{"formula": "AsTe2I", "sg": "Pmma", "xc": "WC", "density of states N(E) averaged over approximately EF ± 0.2 eV [states/eV per atom]": 0.396}
{"formula": "HfNbC2", "sg": "#166", "xc": "r²SCAN", "density of states N(E) averaged over approximately EF ± 0.2 eV [states/eV per atom]": 0.310, "Fermi velocity averaged over the Fermi surface [10⁵ m/s]": 6.656}
{"formula": "Ga2Al2As3Bi", "sg": "#6", "case": "uniaxially strained by +1% along [100]", "xc": "PBE", "calculated band gap [eV]": 0.00}
{"formula": "W2MoN3", "sg": "#187", "case": "uniaxially strained by -2% along [1-100]", "xc": "PBEsol", "average transverse strain [%]": 0.495}
{"formula": "4H-Au", "case": "input structure in space group P63/mmc", "xc": "r²SCAN", "remark": "doubtful: it includes the strain energy of another functional's geometry", "ΔE vs. FCC [meV per atom]": 2.36}
{"formula": "Y2Sc2AlN5", "sg": "#160", "xc": "SevenNet-l3i5 (machine-learned potential)", "cell volume per atom [Å3/atom]": 12.2}
{"formula": "BaCaMg4As4", "sg": "#10", "case": "biaxially strained by -2.4% in the (001) plane, cell otherwise fixed", "xc": "PBEsol", "strain energy [meV per atom]": 11.62, "direction-averaged in-plane stress σip (positive for tension) [GPa]": -3.264}
{"formula": "Ba2CeWS6", "sg": "P4/mmm", "xc": "PET-OMat-S (machine-learned potential)", "K0 [GPa]": 61}
{"formula": "RuCo5Cu", "sg": "#187", "xc": "SevenNet-l3i5 (machine-learned potential)", "cell volume per atom [Å3/atom]": 11.7}
{"formula": "β-CrPO4", "case": "ε_biax = +1.5% in the (001) plane", "xc": "MACE-MPA-0 (machine-learned potential)", "remark": "not the ground state", "cell volume per atom [Å3/atom]": 11.0, "measured": "unstrained CrPO4 (Imma): volume = 11.74 Å³/atom (diffraction)"}
{"formula": "zinc-blende ZnSe", "sg": "F-43m", "case": "+1% biaxial strain in the (111) plane", "xc": "PW91", "calculated band gap [eV]": 0.99, "measured": "unstrained ZnSe (cubic, F-43m): band gap = 2.67 eV (300 K)"}
{"formula": "InGaO3", "sg": "#8", "case": "+2% [010] uniaxial strain, lateral dimensions fixed", "xc": "PBE", "average electron effective mass [mₑ]": 0.17}
{"formula": "SnNBr", "case": "free-standing 2D crystal", "xc": "LDA", "calculated band gap [eV]": 1.44}
{"formula": "Cu3Au-type MnZn3", "case": "AFM, alternating (110) planes", "xc": "PBE", "calculated density [g/cm^3]": 7.494, "average nearest-neighbor distance [angstrom]": 2.693}
{"formula": "perovskite KMgF3", "sg": "Pm-3m", "case": "+3% uniaxial strain along [110], other dimensions held", "xc": "GW (G0W0@PBE)", "calculated lowest direct band-gap energy E_dir [eV]": 11.38}
{"formula": "Ga2B2N3P", "sg": "#25", "xc": "PBE+D3(BJ)", "density of states N(E) averaged over approximately EF ± 0.2 eV [states/eV per atom]": 0.184}
{"formula": "NbN", "sg": "#186", "xc": "r²SCAN", "density of states N(E) averaged over approximately EF ± 0.2 eV [states/eV per atom]": 0.261, "Fermi velocity averaged over the Fermi surface [10⁵ m/s]": 3.221}
{"formula": "YCu", "sg": "Pm-3m", "case": "at 3 GPa", "xc": "SevenNet-0 (machine-learned potential)", "cell volume per atom [Å3/atom]": 20.3}
{"formula": "AgSbSe2", "sg": "P3m1", "xc": "PBEsol", "cell volume per atom [Å3/atom]": 28.8}
{"formula": "CoNiTe2", "sg": "#164", "xc": "r²SCAN", "wavenumber of the lowest-lying optical phonon at the Brillouin zone centre (negative if imaginary) [cm^-1]": 86.23}
{"formula": "Dy3Co6In2", "sg": "#229", "xc": "PBE", "lattice parameter along the a axis [angstrom]": 9.145}
{"formula": "Co10Pd5Ni", "sg": "#6", "case": "uniaxially strained by +2% along [001]", "xc": "SevenNet-0 (machine-learned potential)", "strain energy [meV per atom]": 2.888, "σ (uniaxial, tension positive) [GPa]": 3.615}
{"formula": "Ag2TaNbO6", "sg": "#146", "xc": "PBEsol", "formation enthalpy [eV/atom]": -1.99}
{"formula": "Ba3HfTi2O9", "sg": "Cmmm", "case": "-1% uniaxial strain along [100]", "xc": "PBE", "lattice parameter along the a axis [angstrom]": 5.717, "unit-cell parameter b [angstrom]": 17.35, "c-axis lattice parameter [angstrom]": 4.119, "calculated density [g/cm^3]": 6.748, "average nearest-neighbor distance [angstrom]": 2.174, "shortest Hf–X distance (X in the first shell) [angstrom]": 2.060}